GFN1-xTB (tight binding) predicts that ordered Si₀.₅Sn₀.₅ in P6₃mc (2 GPa) has a relative enthalpy ΔH vs. the I4̄m2 polymorph of 400.6 meV per atom.

DFT (PBE) gives InGa₂As₃ in P3m1 a formation energy from the elements of -0.29 eV per atom.

PBE+U predicts that Ag₂MnNiO₄ in C2/c has a unit-cell parameter a of 8.983 Å, a lattice parameter b of 8.767 Å, a cell parameter along the c axis of 6.397 Å and a lattice angle β of the conventional cell of 132.1 degrees.

PET-MAD-S 1.6 (machine-learned potential) predicts that Ga4PAs3 in Amm2 has a Hill shear modulus of 42.31 GPa, a VRH-averaged elastic modulus E of 104.6 GPa, a ν_H of 0.236, a calculated Vickers hardness (empirical relation) of 6.389 GPa, a longitudinal sound velocity v_l (polycrystalline) of 4.942 km/s and a transverse sound velocity v_t of the polycrystalline aggregate of 2.906 km/s.

AM05 predicts that AgNbO3 in Pm-3m has a mean atomic volume of 12.4 Å^3/atom. In experiments on AgNbO3 (Pbcm), the volume is 12.15 Å³/atom (292 K, diffraction).

RPBE predicts that Ta₃C₂ in P6₃/mmc has a theoretical electronic band gap of 0.00 eV.

rSCAN gives GaSb-I a theoretical direct gap E_g,dir of 0.443 eV. Measurements on GaSb (F-43m) find a band gap of 0.7 eV (cubic, 300 K).

PW91 gives LiCd in Pm-3m (at 1 GPa) a mean atomic volume of 17.9 Å^3/atom.

rev-vdW-DF2 predicts that a 2D sheet of ordered GeSe₀.₅Te₀.₅ (uniaxial ΔL/L_0 = -1% along the in-plane direction orthogonal to a shortest lattice vector) has an ionization potential of 4.48 eV.

PET-OMat-S (machine-learned potential) predicts that ZrVN₂ in P6̄m2 has a mean atomic volume of 10.3 Å^3/atom.

rev-vdW-DF2 gives TiSnS4 in C2/m (on the lattice of HfSnS4) a density of states within about 0.2 eV of the Fermi energy of 0.189 states/eV per atom.

vdW-DF2 predicts that enargite Cu₃AsS₄ has a theoretical electronic band gap of 0.00 eV. In experiments on it, the band gap is 1.24 eV.